| formula | symmetry | case | experiment | functional | remark | result |
|---|---|---|---|---|---|---|
| Bi₃SbS₄Br₄ | Pm, no. 6 | - | - | PBE+D4 | - | hole mass (harmonic mean over directions) 0.941 m_e |
| PtPdSi | F-43m | (110) surface, 4.1 Å film | - | PBE | - | work function 5.1 eV |
| BeCdSSe | R3m, no. 160 | N_S center, 1 in 7 | - | LDA | - | lattice constant a 3.773 Å; lattice constant c 18.83 Å; mean distance from the doped site to its nearest neighbour 1.578 Å; change in volume per atom -3.415 % |
| Pb₂CGe | R3m, no. 160 | N_C center, 14.3% N | - | r2SCAN | - | density of states within about 0.4 eV of the Fermi level 0.286 states/eV per atom |
| TiPtSi | Pnma | - | - | SCAN | - | computed gap between filled and empty levels 0.000 eV |
| Heusler NbRu₂Al | - | V_Nb× center, 32-atom cell, from the pure elements | - | PBEsol | doubtful: it includes the strain energy of another functional's geometry | formation energy 4.8 eV |
| Au | - | (111) film, about 12 Å thick, with Al for the outermost Au | - | LDA | - | density of states within about 0.2 eV of the Fermi level 0.424 states/eV per atom |
| iron arsenide sulfide(010) surface | P2₁/c, no. 14 | 11.2 Å film | - | PBE | doubtful | electron affinity 4.7 eV |
| zinc germanium dinitride | P3m1, no. 156 | O_N center (next to 1 Ge and 3 Zn), 1 in 18 | - | r2SCAN+rVV10 | doubtful: it includes the strain energy of another functional's geometry | substitution energy -2.4 eV |
| Sc3InN4 | P4/mmm | C substituting for N (next to 1 In and 5 Sc), 1 in 16 | - | r2SCAN+rVV10 | doubtful: the moment doesn't fit the electron count, so bands are partly filled on this k-mesh | computed widest gap near the Fermi level 0.325 eV; computed gap between filled and empty levels 0.000 eV |
| NiRu(110) surface | P4/mmm, no. 123 | 5.4 Å film | - | r2SCAN | - | mean distance to the nearest neighbour 2.513 Å; distance between the film's outermost nuclei 3.541 Å; shortest distance between two atoms 2.499 Å |
| Ag | Im-3m | - | Ag (Fm-3m): volume = 17.05 Å³/atom (293 K, diffraction) | rSCAN | - | volume 17 Å³/atom |